Computed values

According to DFT-r2SCAN, Na3 O4 V1 [#62] has a volume of 14.8 Å³ per atom.
According to DFT-r2SCAN, Ru2TaSn [I4/mmm] has a volume of 16.0 Å³ per atom.
At the DFT-r2SCAN level, Al1 Li1 Mg1 O6 Te1 [#146] shows a volume of 10.1 Å³ per atom.
At the r2SCAN+rVV10 level, Er1 I6 Na3 [#5] shows a volume of 37.1 Å³ per atom.
According to DFT-r2SCAN, Ga1 Ni1 Sb1 [#216] has a volume of 17.6 Å³ per atom.
At the optB86b-vdW level, ordered GaSe0.5S0.5 [#150] shows a volume of 24.1 Å³ per atom.
Experimentally, C1 K1 N1 S1 (Pbcm) has a volume of 20.93 Å³/atom (diffraction). According to r2SCAN+rVV10, C1 K1 N1 S1 [#57] has a volume of 20.2 Å³ per atom.
At the r2SCAN+rVV10 level, B1 Cu4 Ga3 Te8 [#5] shows a volume of 25.5 Å³ per atom.